Calculated properties

Cd1 O4 Zn3 (Amm2)
functional: AM05
hole effective mass (harmonic mean over directions): 0.259 m₀

Mg1 N2 Zr1 (I4_1/amd), -2% biaxial strain parallel to (001)
functional: revM11
theoretical energy gap: 6.80 eV

InAl2As2Sb (Cm)
functional: r²SCAN
ρ_calc: 4.561 g/cc
mean nearest-neighbor separation: 2.536 angstrom
a-axis length: 18.43 angstrom
unit-cell parameter b: 4.226 angstrom
unit-cell edge length c: 8.473 angstrom
β angle of the conventional unit cell: 103.7 degrees

Nb1 O6 Sr2 Ti1 (I4/m)
functional: HSE06
theoretical energy gap: 0.00 eV

Sc2InAl3N6 (P-3m1), +0.8% biaxial strain in the (0001) plane
functional: r²SCAN
lowest zone-centre optic mode frequency (negative when imaginary): 96.03 cm-1
mean κ_lat (T = 300 K): 10.01 W m-1 K-1
phonon thermal conductivity perpendicular to the c-axis at 300 K: 11.09 W m-1 K-1
κL,c(300 K): 7.843 W m-1 K-1
average lattice thermal conductivity of the isotopically pure crystal at 300 K: 10.01 W m-1 K-1

BeCu2GeS4 (I-42m)
functional: LDA
theoretical energy gap: 0.37 eV

MoIr5 (Cmmm), at 16 GPa
functional: r²SCAN
theoretical energy gap: 0.00 eV

Pt2 S1 Se5 Zr1 (P3m1)
functional: r2SCAN+D3(BJ)
ρ_calc: 7.583 g/cc
mean nearest-neighbor separation: 2.546 angstrom
a-axis length: 3.706 angstrom
unit-cell edge length c: 16.72 angstrom
mean Zr-site bond distance (CN = 6): 2.674 angstrom

Hf2LiIn (P4/mmm)
functional: HSE06
Debye temperature from elastic constants: 253.5 K

VFeF6 (R-3), -1% biaxial strain in the (0001) plane
functional: PBEsol
net magnetization: 0.38 μB per atom

Ag1 Al1 Se2 (P3m1)
functional: PBEsol
volume per atom: 20.9 Å³/atom
measured: Ag1 Al1 Se2 (I-42d): volume = 23.83 Å³/atom (diffraction)

As1 Ga6 N2 P3 (P3m1)
functional: HISS
density of states N(E) averaged over approximately EF ± 0.4 eV: 0.022 states/eV per atom

chalcopyrite CuGaTe2
functional: r²SCAN
remark: without LO-TO splitting
highest phonon wavenumber at q = 0 (without LO–TO splitting): 205 cm-1

B2 Sr1 Te4 (Cccm)
functional: PBEsol
isotropic shear modulus μ (Hill approximation): 18.62 GPa
isotropic Young's modulus in the Voigt–Reuss–Hill (VRH) scheme: 46.61 GPa
Poisson's ratio (Voigt–Reuss–Hill average): 0.252
isotropic aggregate VP: 3.235 km s⁻¹
transverse sound velocity vt of the polycrystalline aggregate: 1.864 km s⁻¹

Ba2 Ca1 Cd1 Se4 (P2/m)
functional: r²SCAN
ΔEf: -1.87 eV/atom

Al1 Na1 Si1 (P-6m2)
functional: LDA
theoretical energy gap: 0.00 eV
measured: Al1 Na1 Si1 (P4/nmm): band gap = 0 eV (a metal, no gap)